Computed values

## CaI2 (space group P-3m1)
PBEsol+D3(BJ) results
volume: 35.2 A^3/atom

## Y-Ga compound YGa₂ (space group P6/mmm), (11-20) facet, 12.7 Å film
GGA-PBE results
work function Φ: 4.27 eV

## In3AlGa2P3As3 (space group Cm), (010) surface, 6.1 Å film
PBEsol+D3 results
ionisation energy: 5.21 eV

## Ga3PAs2 (space group Pmn21), (100) surface, 5.9 Å film
GGA-PBEsol results
γ_surf: 0.79 J m-2

## Ga₂NP(11-20) surface (space group P3m1), 3.6 Å film
GGA-PBEsol results
remark: doubtful: it includes the strain energy of another functional's geometry
γ_surf: 0.60 J m-2

## Al₃Ga₃P₄As₂ (space group Pmm2), neutral interstitial H atom (Hᵢ), 24-atom cell, from the pure elements
PET-MAD-S 1.6 (machine-learned potential) results
formation energy: 1.36 eV

## In3Al2BP3Sb3 (space group P31m)
GGA-PBE results
CBM effective mass: 0.11 mₑ

## ThCoSi3 (space group I4mm)
r²SCAN results
mean density of states in a window of roughly ±0.4 eV centred on EF: 0.328 states/eV per atom

## lacunar spinel GaV₄S₈ (space group F-43m)
GGA-PBEsol results
mean density of states in a window of roughly ±0.4 eV centred on EF: 0.412 states/eV per atom
spin polarization P close to the Fermi level: -25.11 %
highest spin moment of any atom: 1.215 Bohr magnetons
expt.: GaV4S8 (R3m): ordered moment 0.3 μB (for V, the larger of two sites' moments, at 1.5 K, by neutron diffraction, on a powder)

## FeMnSSe (space group R3m), (11-20) surface, 5.2 Å film
GGA-PBEsol results
mean density of states in a window of roughly ±0.2 eV centred on EF: 0.770 states/eV per atom
spin polarization P close to the Fermi level: -19.53 %
highest spin moment of any atom: 3.341 Bohr magnetons

## MgPb (space group R-3m), (11-20) surface, 8.9 Å film
PET-MAD-S 1.6 (machine-learned potential) results
γ_surf: 0.52 J m-2

## Cd₃Se₂Te (space group P6₃mc)
r²SCAN results
volume: 31.0 A^3/atom

## ordered Si₀.₅Ge₀.₃₇₅Sn₀.₁₂₅ (space group P3m1)
r²SCAN results
mean density of states in a window of roughly ±0.4 eV centred on EF: 0.084 states/eV per atom

## phenacite-type Ge₃N₄
PBE0@PBE results
computed widest band gap in the vicinity of the Fermi level: 3.883 eV
computed E_gap (HOMO-LUMO): 3.883 eV

## ordered Zr₀.₅Ti₀.₅C (space group R-3m), Na at the Zr position (Na_Zr), 1 in 7
GGA-PBEsol results
mean density of states in a window of roughly ±0.4 eV centred on EF: 0.287 states/eV per atom

## InGaNAs (space group P3m1), (11-20) surface, 3.8 Å film
PET-OMat-S (machine-learned potential) results
γ_surf: 0.37 J m-2

## ordered Sn₀.₅Si₀.₅O₂ (space group P2), Cl at the O position (Cl_O) (site 2 of 6), 8.33% Cl
r²SCAN results
computed widest band gap in the vicinity of the Fermi level: 2.277 eV
computed E_gap (HOMO-LUMO): 0.000 eV

## H4AsF (space group P63mc), Se substituting for F, 1 in 6
RPBE results
remark: doubtful: it includes the strain energy of another functional's geometry
substitution energy E_sub: 4.32 eV

## ordered PbTe₀.₂₅S₀.₇₅ (space group Pm-3m)
MACE-MPA-0 (machine-learned potential) results
remark: doubtful: the cell and its end members may not have kept one structure
E_mix (ref. PbTe and PbS, both Fm-3m): 70.23 meV atom⁻¹

## gold gallium telluride AuGaTe₂ (space group Cm)
GGA-PBEsol results
volume: 30.2 A^3/atom

## rutile (TiO₂), (001) facet, 7.4 Å film
HSE results
conduction band minimum below the vacuum level: 3.56 eV
expt.: TiO2 (rutile, P42/mnm): electron affinity 3.9 eV (approximate)

## MoTiZrHfSi₈ (space group P2)
SevenNet-0 (machine-learned potential) results
compression modulus: 147 GPa

## cobalt silver antimonide CoAgSb₂ (space group P-3m1)
SevenNet-0 (machine-learned potential) results
lowest ω_opt(Γ) (< 0 if imaginary): 67.98 cm⁻¹

## ordered PtGe₀.₃₇₅Si₀.₆₂₅ (space group Cm)
GGA-PBEsol results
E_form: -0.64 eV per atom

## Mo(001) surface, 15.8 Å film
r²SCAN results
mean density of states in a window of roughly ±0.2 eV centred on EF: 0.826 states/eV per atom

## GeBiSbTe₄, neutral antisite Ge on the Te sublattice (Ge_Te) (next to 3 Bi and 3 Sb) in a sheet, 28-atom cell
GGA-PBEsol results
thickness t measured between outermost atomic centres: 10.85 Å
mean radial shift ⟨Δr⟩ of the defect's first neighbours (negative if inward): -0.192 Å
maximum host-atom displacement: 0.290 Å

## TiSnS3Se (space group P3m1), neutral Se-on-Ti antisite, 24-atom cell, from the pure elements
LAK results
remark: doubtful: it includes the strain energy of another functional's geometry
formation energy: 5.67 eV

## magnesium zinc oxide MgZn₂O₃ (space group C2)
rigid-ion Morse (force field) results
volume: 11.8 A^3/atom

## rutile-type RuO₂, neutral Ru-site vacancy (V_Ru), under +1% of biaxial strain in the (001) plane, 24-atom cell
BLYP results
mean density of states in a window of roughly ±0.4 eV centred on EF: 0.537 states/eV per atom

## ordered In₀.₂₅Ga₀.₇₅Se (space group P3m1), Sb at the Se position (Sb_Se) (site 3 of 4), 1 in 16
PBE+D3(BJ) results
a-axis lattice constant: 3.818 Å
cell parameter along the c axis: 16.32 Å
average of the 3 shortest interatomic distances from the doping site: 2.836 Å
atomic volume change ΔΩ/Ω0: 0.817 %

## 2H-MoTe₂, Bi at the Mo position (Bi_Mo), 1 in 8
rVV10 results
a-axis lattice constant: 3.647 Å
cell parameter along the c axis: 14.60 Å
average of the 6 shortest interatomic distances from the doping site: 3.103 Å
atomic volume change ΔΩ/Ω0: 5.282 %

## Co3Fe (space group Pm-3m), (111) surface, 8.0 Å film
GGA-PBEsol results
mean density of states in a window of roughly ±0.2 eV centred on EF: 0.978 states/eV per atom
spin polarization P close to the Fermi level: -70.65 %
highest spin moment of any atom: 2.732 Bohr magnetons